Simulation summary

formula & symmetry & system & functional & remark & result & measured \\
\hline
Mg1 Na1 Sb1 & P4/nmm & - & r2SCAN+rVV10 & - & average volume per atom 27 Å³/atom & volume 27.57 Å³/atom (diffraction) \\
ordered Sc$_{0.25}$Al$_{0.75}$N & Pm & +3% biaxial strain in the (100) plane & r2SCAN & - & strain-induced change in total energy 20.09 meV atom⁻¹; mean in-plane normal stress in the tension-positive convention 9.099 GPa & - \\
PdAgC4N4 & Cmcm & - & LDA & - & near-Fermi-level density of states (DOS, window half-width ≈ 0.4 eV) 0.273 states/eV per atom & - \\
inverse perovskite Sr$_{3}$SnO & - & - & HSE06 & - & calculated electronic band gap 0.2 eV & - \\
ordered Ge$_{0.75}$Sn$_{0.25}$ & R$\bar{3}$m & - & PBEsol & without LO-TO splitting & highest Γ-point phonon frequency 269 1/cm & - \\
Al3 Ni1 Ti2 & R$\bar{3}$m & - & PBEsol & - & second-order elastic constant C$_{33}$ 270.9 GPa; second-order elastic constant C$_{44}$ 92.25 GPa; VRH Poisson's ratio 0.216; longitudinal wave speed c$_{L}$ in a polycrystal 7.697 km/s; transverse acoustic velocity v$_{T}$ in polycrystalline form 4.634 km/s; Debye temperature Θ$_{D}$ from the average sound velocity 624.9 K & - \\
Au1 Fe1 O6 Sr2 & R$\bar{3}$ & - & AM05 & not the ground state & net spin moment 0.4 μB/atom & - \\
Nb2Tl & I4/mmm & - & PBEsol & without LO-TO splitting & highest Γ-point phonon frequency 186 1/cm & - \\
Hf2TiIr9 & P-3m1 & - & PBEsol & - & bulk elastic modulus 316 GPa & - \\
Ag1 Rb1 Se1 & P6$_{3}$/mmc & - & PET-MAD-S 1.6 (machine-learned potential) & - & G$_{VRH}$ 17.65 GPa; VRH Young's modulus 44.57 GPa; second-order elastic constant C$_{11}$ 73.52 GPa; second-order elastic constant C$_{12}$ 29.85 GPa; second-order elastic constant C$_{13}$ 15.04 GPa; second-order elastic constant C$_{33}$ 37.28 GPa & - \\
Ca2 La1 Nb1 O6 & R3 & - & PBEsol & - & static dielectric constant ε$_{0}$ 22 & Ca2 La1 Nb1 O6 (P21/c): static permittivity 20.6 (ceramic, at 9.4 GHz) \\
rhombohedral barium titanate & R3m & - & LDA & - & average volume per atom 12 Å³/atom & volume 12.84 Å³/atom (diffraction) \\
N4 Nb2 V1 Zr1 & P3m1 & - & r2SCAN & - & ΔE$_{f}$ -1.4 eV atom⁻¹ & - \\
Ca2 Si1 Zn3 & R$\bar{3}$m & - & MACE-MPA-0 (machine-learned potential) & - & average volume per atom 19 Å³/atom & - \\
post-perovskite magnesium metagermanate & Cmcm & - & r2SCAN+D3(BJ) & - & static dielectric constant ε$_{0}$ 19 & MgGeO3 (Pbca): static permittivity 6.8 (polycrystal, microwave dielectric measurement) \\
B1 Pd1 Pt2 & Imma & - & HSE12s & - & near-Fermi-level density of states (DOS, window half-width ≈ 0.4 eV) 0.336 states/eV per atom & - \\